First-principles data

Within SCAN, Sn substituting for Ti in SrPbTi2O6 (space group Pmm2) (1 in 8) is found to have a computed widest gap near the Fermi level of 2.695 eV and a computed gap between filled and empty levels of 2.695 eV. As measured, Pb0.5Sr0.5TiO3 (alloy) has an optical gap of 3.55 eV (film).
Al1 Ga2 N2 Sb1 (space group Cm) was studied in DFT-r2SCAN, where its density of states within about 0.4 eV of the Fermi level equals 0.141 states/eV per atom.
Within DFT-PBE, ordered Ge0.5Si0.5S2 (space group I-4) is found to have a hole mass (harmonic mean over directions) of 1.240 m_e.
Within DFT-PBEsol, the (0 1 0) surface plane of Ge3 S1 Te2 (space group Cm) (8.1 Å thick) is found to have an ionization potential of 4.8 eV.
Within DFT-PBEsol, the (0 0 1) surface plane of Rh1 Ru2 (space group C2/m) (18.4 Å thick) is found to have a work function of 5.1 eV.
β-aluminium fluoride was studied in HSE06@PBE, where its computed widest gap near the Fermi level equals 9.751 eV and its computed gap between filled and empty levels equals 9.751 eV. When AlF3 (R-3c) is measured, the band gap is 11.0 eV (approximate value).
Within WC, the (10-10) surface plane of wurtzite zinc telluride (7.5 Å thick) is found to have an electron affinity of 3.6 eV. In the lab, ZnTe (cubic, F-43m) shows an electron affinity of 3.53 eV (298 K).
Within DFT-r2SCAN, Mg2 N4 Si1 Sn1 (space group I-4) is found to have a mean electron effective mass of 0.27 electron masses.
A (010) thin film of Al1 Ga2 P3 (slab thickness ca. 12 Å, Miller indices {110} in the underlying cubic lattice, Sb substitution at the outermost P positions) was studied in DFT-PBE, where its electron affinity equals 4.1 eV.
Within DFT-PBEsol, a neutral Zn vacancy in Zn2SSe (space group P-4m2) (32-atom cell) (remark: doubtful: the moment doesn't fit the electron count, so bands are partly filled on this k-mesh) is found to have a net spin moment of the cell of 0.881 μB and a largest spin moment on one atom of 0.116 μB.
A rubidium substitutional on potassium in KO$_3$Br (space group R3m, no. 160) (on 1 of 7 sublattice sites) was studied in DFT-PBEsol, where its computed widest gap near the Fermi level equals 3.538 eV and its computed gap between filled and empty levels equals 3.538 eV.
The (10-11) surface plane of ilmenite-type sodium niobium oxide (space group R-3) (17.7 Å thick) was studied in DFT-PBEsol, where its surface energy equals 0.7 J/m².
Within DFT (LDA), spinel cadmium aluminum selenide is found to have a formation energy of -0.8 eV per atom.
Within DFT (LDA), the (0001) surface of hexagonal Na3Sb (space group P63/mmc) (9.5 Å film) (remark: doubtful: it includes the strain energy of another functional's geometry) is found to have a surface energy of 0.3 J/m².
A neutral N interstitial in cubic Laves phase SrPd2 (space group Fd-3m) (24-atom cell) was studied in DFT-r2SCAN, where its density of states within about 0.4 eV of the Fermi level equals 0.399 states/eV per atom.
Within SevenNet-l3i5 (machine-learned potential), ZnAl2Se4 (zinc aluminum selenide) (space group Fd-3m) is found to have a volume of 22 Å³ per atom. Measurements on ZnAl2Se4 (I-4) find a volume of 23.58 Å³/atom (diffraction).
The (0001) surface plane of covellite copper monosulfide (22.0 Å thick) was studied in DFT-PBE, where its mean distance to the nearest neighbour equals 2.224 Å, its distance between the film's outermost nuclei equals 19.25 Å and its shortest distance between two atoms equals 2.124 Å.
The point defect Vac_Ga^{0} (next to 1 As and 3 P) in CuPt-ordered GaP0.5As0.5 (space group R3m) (calculated in a cell of 28 atoms) was studied in DFT (LDA) (remark: doubtful), where its net spin moment of the cell equals 0.000 μB and its largest spin moment on one atom equals 0.000 μB.
The (110) surface of B11 TiAg (space group P4/nmm) (8.1 Å film) was studied in DFT-PBEsol, where its density of states within about 0.2 eV of the Fermi level equals 1.156 states/eV per atom.
A15 Nb3Bi was studied in AM05, where its density of states within about 0.4 eV of the Fermi level equals 0.673 states/eV per atom.
Within DFT-PBE, the point defect Vac_Hf^{0} in ordered Hf0.5Zr0.5O2 (space group P-4m2) (calculated in a cell of 24 atoms) is found to have a net spin moment of the cell of 4 μB and a largest spin moment on one atom of 0.576 μB.
The (1 1 0) surface plane of AlAs (aluminum arsenide) (6.1 Å thick) was studied in DFT (LDA), where its computed band gap equals 0.3 eV. When bulk AlAs (zincblende, F-43m) is measured, the band gap is 2.15 eV (298 K).
In4N3Sb (space group Pmm2) was studied in PET-MAD-S 1.6 (machine-learned potential), where its formation energy equals 0.1 eV per atom.
Within LAK, Mg6 S1 Se1 Te4 (space group Cm) (remark: doubtful: it includes the strain energy of another functional's geometry) is found to have a formation energy of -0.9 eV per atom.
Au1 Cu1 Ti2 (space group P4mm) was studied in DFT-PBEsol (remark: without LO-TO splitting), where its highest zone-center phonon frequency equals 304 cm⁻¹.
The (0 1 0) surface plane of As1 Nb6 P5 (space group Imm2) (5.0 Å thick) was studied in DFT-PBEsol, where its density of states within about 0.2 eV of the Fermi level equals 0.870 states/eV per atom.
An ultrathin sheet of Cu1 O2 Sn1 (space group P4mm) (3-layer) was studied in PBE+D3(BJ) (remark: doubtful), where its density of states within about 0.2 eV of the Fermi level equals 0.348 states/eV per atom.
The (0 1 0) surface plane of Bi1 Ga2 In2 P3 (space group Cm) (4.1 Å thick) was studied in DFT-PBEsol, where its ionization potential equals 5.1 eV.
Within AM05, Cu5 Pd1 (space group C2/m) is found to have a density of states within about 0.2 eV of the Fermi level of 0.306 states/eV per atom.
Within AM05, the (001) surface of Hf3C2N (space group I4/mmm) (13.7 Å film) is found to have a density of states within about 0.2 eV of the Fermi level of 0.162 states/eV per atom.
Within DFT-PBEsol, C4 Nb1 Ti3 (space group Pm-3m) is found to have a density of states within about 0.4 eV of the Fermi level of 0.247 states/eV per atom, a shear modulus (Hill average) of 200.4 GPa, a Young's modulus (Hill average) of 486.6 GPa, a Poisson's ratio (Hill average) of 0.214, a longitudinal speed of sound in a polycrystal of 9.754 km/s and a transverse speed of sound in a polycrystal of 5.886 km/s. Experimentally, Ti0.75Nb0.25C (alloy, Fm-3m) has a Young's modulus of 497 GPa (nanoindentation).
Within DFT-PBE, the (11-20) surface plane of ferroelectric lithium tantalate (10.4 Å thick) is found to have a mean distance to the nearest neighbour of 1.906 Å, a distance between the film's outermost nuclei of 9.836 Å and a shortest distance between two atoms of 1.804 Å.